ZrS (space group P4/nmm), -2.25% biaxial strain in the (001) plane by DFT (r2SCAN) => volume per atom 17.7 A^3/atom [lab value: unstrained ZrS (P4/nmm): volume = 19.88 Å³/atom (diffraction)]
rock-salt ScS, +1.5% biaxial strain in the (110) plane by PET-OMAD-S (machine-learned potential) => volume per atom 17.3 A^3/atom [lab value: unstrained ScS (Fm-3m): volume = 17.23 Å³/atom (diffraction)]
SnZrBa$_{2}$O$_{6}$ (space group P4/mmm, No. 123), -0.5% biaxial strain in the (001) plane by DFT-PBEsol => volume per atom 14.3 A^3/atom
WN (space group P6$_{3}$mc, No. 186) by r2SCAN+rVV10 => volume per atom 11.6 A^3/atom [lab value: WN (P-6m2): volume = 10.23 Å³/atom (diffraction)]
AlIn$_{2}$N$_{3}$ (space group P$\bar{3}$m1, No. 164), at 8 GPa by DFT (LDA) => volume per atom 10.5 A^3/atom
wurtzite GaAs (space group P6$_{3}$mc, No. 186) by DFT-PBE => volume per atom 23.7 A^3/atom [lab value: GaAs (F-43m): volume = 22.59 Å³/atom (diffraction)]
MoTiGe$_{2}$ (space group P$\bar{6}$m2, No. 187) by DFT-PBE => volume per atom 16.1 A^3/atom
zinc-blende GaP by GFN1-xTB (tight binding) => volume per atom 22.5 A^3/atom [lab value: volume = 20.24 Å³/atom (diffraction)]
NiPtGe (space group I$\bar{4}$m2, No. 119) by SevenNet-l3i5 (machine-learned potential) => volume per atom 15.5 A^3/atom
Pt$_{5}$Ba (space group P6/mmm, No. 191), -1% biaxial strain in the (0001) plane by MACE-MPA-0 (machine-learned potential) => volume per atom 19.7 A^3/atom
Mo$_{2}$W (space group Fmmm, No. 69), -2% biaxial strain in the (100) plane by EAM (force field) => volume per atom 15.4 A^3/atom
ordered CdS$_{0.5}$Se$_{0.5}$ (space group P4/mmm, No. 123) by PBEsol+SOC => volume per atom 21.0 A^3/atom